DFT results

compound, symmetry, case, functional, "computed direct gap E_g,dir [eV]", measured
BaPbHf2O6, P4/mmm, "-4.5% biaxial strain in the (001) plane, other dimensions held", LDA, 3.530, -
rock-salt PbTe, Fm-3m, -, HSE06, 1.010, "smallest direct gap 0.32 eV (rocksalt, 300 K, direct)"
SnSi3Ge4, P-4m2, "+1.6% uniaxial strain along [001], other dimensions held", PBE, 0.252, -
BaZrPb2O7, "Imma, #74", -, PBE, 0.592, -
Hg3S2Te, "C2, #5", -, GW (G₀W₀@PBE), 1.192, -
Janus SnSSe, P3m1, -1.6% biaxial strain in the (0001) plane, HSE06@PBE, 2.107, -
Zr3Si3N8, "R3, #146", biaxially strained by -4.5% in the (0001) plane, HSE06@PBE, 4.106, -
Ga5AlP6, "P3m1, #156", +1% axial strain in the [1-100] direction, PBE, 1.269, -
Zn2Sn3O8, P63mc, "-3% biaxial strain in the (0001) plane, other dimensions held", HSE06@PBE, 3.686, -
ordered GaSe0.25S0.75, "P3m1, #156", -2.4% axial strain in the [1-100] direction, HSE06@PBE, 2.365, -
Pb2Hg2SeTe3, "Cm, #8", +1.2% axial strain in the [010] direction, PBE, 0.580, -
Sr2HfGeO6, "Fm-3m, #225", using the Sr2HfSnO6 cell parameters, PBEsol, 3.245, -
Ti3Si3N8, Pm, -, HSE06, 3.074, -
ScGaAl2N4, "P3m1, #156", biaxially strained by -1.5% in the (0001) plane, PW91, 3.087, -
21R-silicon carbide, "R3m, #160", -, HSE06, 3.958, "SiC (3C, F-43m): smallest direct gap 6.0 eV (298 K)"
β-gallium(II) selenide, "P63/mmc, #194", biaxially strained by +1.6% in the (0001) plane, GW (G₀W₀@PBEsol), 1.281, "unstrained GaSe (P63/mmc): smallest direct gap 1.97 eV (powder, diffuse reflectance)"